Computed values

formula; space group; case; functional; remark; result; experiment
orthorhombic Ta-Ir-Cu compound Ta30Ir7Cu3; Pmmm; compare: mixture; LDA; -; "V0 (LDA) 16.23 Å³/atom; formation energy in the local density approximation -0.301 eV atom⁻¹"; -
Co8Pd; I4/mmm; compare: mixture; LDA; -; "V0 (LDA) 10.60 Å³/atom; formation energy in the local density approximation 0.056 eV atom⁻¹; largest atomic magnetic moment in the local density approximation 1.65 μB"; -
monoclinic CoFe2IrScY; Cm; compare: mixture; LDA; -; "V0 (LDA) 14.32 Å³/atom; formation energy in the local density approximation -0.389 eV atom⁻¹; largest atomic magnetic moment in the local density approximation 1.59 μB"; -
orthorhombic Re4OsC (rhenium osmium carbide); Pmm2; compare: mixture; LDA; -; "V0 (LDA) 12.69 Å³/atom; formation energy in the local density approximation -0.073 eV atom⁻¹"; -
ScGe; Cmcm; compare: elements; LDA; -; "V0 (LDA) 17.99 Å³/atom; formation energy in the local density approximation -0.942 eV atom⁻¹"; -
Ir2Zn3Sn5; C2/c; compare: mixture; LDA; -; "V0 (LDA) 20.08 Å³/atom; formation energy in the local density approximation -0.217 eV atom⁻¹"; -
tetragonal PrCo2As2 (praseodymium cobalt arsenide); I4/mmm; compare: mixture; LDA; 4f levels left out; "V0 (LDA) 15.80 Å³/atom; formation energy in the local density approximation -0.798 eV atom⁻¹"; -
orthorhombic iron diboride (FeB2); Pmmn; compare: mixture; LDA; -; "V0 (LDA) 7.31 Å³/atom; formation energy in the local density approximation -0.330 eV atom⁻¹; largest atomic magnetic moment in the local density approximation 0.00 μB"; FeB2 (P6/mmm): volume = 8.12 Å³/atom (diffraction)
β-B2O3; Cmc21; compare: structure; LDA; -; "V0 (LDA) 7.29 Å³/atom; formation energy in the local density approximation -2.732 eV atom⁻¹"; "B2O3 (P3121): volume = 9.05 Å³/atom (diffraction); B2O3 (hexagonal, P3121): formation enthalpy = -1273.5 kJ/mol (298 K)"
Ba3TeS2; Pnma; compare: mixture; LDA; -; "V0 (LDA) 33.87 Å³/atom; formation energy in the local density approximation -2.031 eV atom⁻¹"; -
monoclinic B6LiNa5O12; C2; compare: mixture; LDA; -; "V0 (LDA) 8.00 Å³/atom; formation energy in the local density approximation -2.528 eV atom⁻¹"; -
tetragonal Y-Nb-Co compound YNbCo; P4/nmm; compare: mixture; LDA; -; "V0 (LDA) 18.81 Å³/atom; formation energy in the local density approximation -0.183 eV atom⁻¹"; -